Crystal, Space group, Case, Method, Result, experimental value
In2Sb2Se3Te3, "P2/m, no. 10", -, optB88-vdW, density of states N(E) averaged over approximately EF ± 0.2 eV 0.304 states/eV per atom, -
BaAgIn6, "P4/mmm, no. 123", -, DFT (PBEsol), density of states N(E) averaged over approximately EF ± 0.2 eV 0.284 states/eV per atom; shear modulus (VRH average) 20.70 GPa; aggregate Young's modulus Y (VRH) 54.08 GPa; elastic stiffness coefficient c11 68.58 GPa; elastic stiffness coefficient c12 30.66 GPa; elastic stiffness coefficient c13 35.45 GPa, -
diiron carbide, "I4/mcm, no. 140", -, DFT (PBEsol), cell length a 4.754 Å; cell length c 4.470 Å; calculated density 8.135 g/cm^3; average nearest-neighbour interatomic distance 2.075 Å; min. C–1NN distance 2.075 Å; distance from C to its farthest first-shell neighbor 2.235 Å, Fe2C (phase not stated): density 7.185 g/cm³ (X-ray)
SrAg2SnS4, "I222, no. 23", -, N12-SX, calculated E_gap 1.17 eV, -
Au2SnSb, "P4/mmm, no. 123", -, r2SCAN meta-GGA, cell length a 4.028 Å; cell length c 5.701 Å; calculated density 11.39 g/cm^3; average nearest-neighbour interatomic distance 2.848 Å; min. Sn–1NN distance 2.848 Å; distance from Sn to its farthest first-shell neighbor 2.851 Å, -
Au2PdIn, "I4/mmm, no. 139", -, SevenNet-l3i5 (machine-learned potential), bulk elastic modulus 123 GPa, -
palladium silicide, "P6_3/mmc, no. 194", under 10 GPa pressure, DFT (PBEsol), cell volume per atom 13.3 Å³ per atom, Pd2Si (P-62m) at ambient pressure: volume 13.94 Å³/atom (diffraction)
carbon dioxide-III, -, -, PET-MAD-S 1.6+D3(BJ) (machine-learned potential), cell volume per atom 14.1 Å³ per atom, "CO2 (Pa-3): volume 14.82 Å³/atom (150 K, diffraction)"